Computed values

compound	space group	functional	remark	result	experiment
tetragonal Pt6ZnAl	P4/mmm	r²SCAN	-	incompressibility 242 GPa	-
tetragonal Sr2Pt4Zn3Sb	P-4m2	r²SCAN	-	E_f -0.77 eV per atom	-
MgOs2O6	P42/mnm	r²SCAN	-	E_hull 0.0 meV atom⁻¹; atomisation energy per atom 5.47 eV per atom; ρ 8.55 g/cm³; energy of formation including the spin-orbit interaction -1.584 eV per atom	-
tetragonal Zr4NiPt	I422	r²SCAN	-	intraband plasma frequency 2.71 eV; root-mean-square Fermi velocity 2.30 ×10⁵ m/s; ρλ 17.1 ×10⁻¹⁶ Ω m²; lowest plasma frequency ωp 2.65 eV; ωp,max 2.83 eV; ρ × λ (best axis) 16.5 ×10⁻¹⁶ Ω m²	-
monoclinic Sr6IrPd	C2/m	r2SCAN+rVV10	-	average Bader volume per Sr atom 35.8 Å³; average Bader volume per Ir atom 62.6 Å³; average Bader volume per Pd atom 56.3 Å³	-
orthorhombic HfNiRhPt	Pmmm	r²SCAN	-	incompressibility 227 GPa	-
orthorhombic Hf2VFeAl2	Amm2	r²SCAN	-	E_f -0.34 eV per atom	-
SrAg2Br4	C2/m	r2SCAN+rVV10	-	E_f -1.23 eV per atom	-
monoclinic Cd2Sb3I	C2/c	r2SCAN+rVV10	-	average volume per atom 32.9 Å³/atom	-
monoclinic MnIrSe4	P2/m	r2SCAN+rVV10	-	bulk resistivity times mean free path along the axis where the product is largest 42.8 ×10⁻¹⁶ Ω m²	-
monoclinic K3PdIn2O6	C2/m	r²SCAN	-	mh* (3° from a) 4.8 m0; mh at 3° to the (001) plane normal 47 m0	-
rhombohedral LaIr2PdAl4	R-3m	r²SCAN	-	real part of the relative permittivity at 633 nm -2.8; imaginary part of the dielectric constant at a wavelength of 633 nm 16	-
rhombohedral MgIn4SnSe8	R3m	r2SCAN+rVV10	-	unscreened free-electron (Drude) plasma energy 2.00 eV; minimum unscreened plasma energy over polarizations 1.94 eV; lowest volume plasmon energy Ep 15.63 eV; threshold photon energy ħω_ib for interband absorption 0.34 eV; opaque-surface solar absorptance α_sol 75 %; T_lum (film thickness 10 nm) 67 %	-
C15 CaAl2	Fd-3m	r²SCAN	-	E_f -0.36 eV per atom	formation enthalpy = -100 kJ/mol
tetragonal MgZr9In2	P4/mmm	r²SCAN	-	volume-normalised absorption cross-section of a small spherical particle in water over 400–700 nm 15 μm²/μm³; volume-normalised absorption cross-section of a small spherical particle in water over 700–1350 nm 4.3 μm²/μm³	-
hexagonal Mg3Au	P6_3cm	r²SCAN	-	average volume per atom 19.9 Å³/atom	Mg3Au (P-3c1): volume = 19.96 Å³/atom (diffraction)
monoclinic Rb3NpSb2Te6	C2/m	r2SCAN+rVV10	-	magnetic moment per atom 0.00 Bohr magnetons per atom	-
Cs2HfTe3O12	R-3m	r²SCAN	-	average Bader charge of Cs 0.91 e; average Bader charge of Hf 2.77 e; average Bader charge of Te 3.52 e; average Bader charge of O -1.26 e	-
orthorhombic CoNi14Ir	Amm2	r²SCAN	-	density of states at the Fermi energy including spin-orbit interaction 1.12 per eV per atom; cohesive energy per atom with spin-orbit coupling (SOC) 4.67 eV per atom	-
VO2	C2/m	r2SCAN+U	-	average Bader charge of V 2.21 e; average Bader charge of O -1.11 e	-
rhombohedral RbEuS2	R-3m	r2SCAN+rVV10	-	Im ε_inter at ħω = 3 eV 0.64; Im ε_inter at ħω = 5 eV 3.1	-
Cu3ZrSe4	P-43m	r²SCAN	-	closest Cu–Se contact distance 2.49 Å; closest Zr–Se contact distance 2.54 Å	-
rhombohedral BaRhZnIn	R3m	r²SCAN	-	volume-normalised absorption cross-section of a small spherical particle in water over 400–700 nm 25 μm²/μm³; volume-normalised absorption cross-section of a small spherical particle in water over 700–1350 nm 5.0 μm²/μm³	-
cubic Ti3ZnN	Pm-3m	r²SCAN	-	volume-normalised absorption cross-section of a small spherical particle in water over 400–700 nm 14 μm²/μm³; volume-normalised absorption cross-section of a small spherical particle in water over 700–1350 nm 3.9 μm²/μm³	-
RbAlF4	I4/mcm	HSE	-	theoretical direct gap Eg^dir 9.41 eV; theoretical Eg (with SOC) 9.37 eV	-
Cu2InSeS2	Cc	r²SCAN	metallic, and in good metals electrons carry most of the heat	electron thermal conductivity ke at 300 K (WF law) 20 W/m-K; B/G 3.18; longitudinal sound velocity 4.53 km s⁻¹; shear wave velocity 2.13 km s⁻¹; mean sound speed 2.40 km s⁻¹; Debye temperature 260 K; minimum lattice thermal conductivity κ_min 0.65 W/m-K	-
C12H22BN	P21	r2SCAN+rVV10	-	closest C–H contact distance 1.09 Å; closest H–B contact distance 1.22 Å; closest C–N contact distance 1.50 Å; shortest C–C bond length 1.51 Å	-
Gd2Co2Al	Immm	r²SCAN	-	Gd magnetic moment 7.27 μB; Co magnetic moment -1.36 μB	-
orthorhombic HgCd2SeS2	Cmc2_1	r2SCAN+rVV10 shifted to the HSE06 gap	-	theoretical absorption edge offset above Eg 0.04 eV; direct optical absorption onset E_onset at 10 μm⁻¹ 2.76 eV; direct-transition absorption coefficient α(589 nm) 6.6 per μm; ideal solar cell efficiency for a 0.5 μm thick absorber with direct absorption only 31.6 %	-
trigonal GaSiSe3	P-31m	r2SCAN+rVV10 shifted to the HSE06 gap	-	theoretical absorption edge offset above Eg 0.62 eV; direct optical absorption onset E_onset at 10 μm⁻¹ 2.35 eV; direct-transition absorption coefficient α(589 nm) 0.29 per μm; ideal solar cell efficiency for a 0.5 μm thick absorber with direct absorption only 13.2 %	-
Sr4V3O10	Immm	r2SCAN+U	-	density of states at the Fermi level 0.13 per eV per atom	-
triclinic Sr4Pd4O11	P1	HSE	-	theoretical energy gap 0.54 eV	-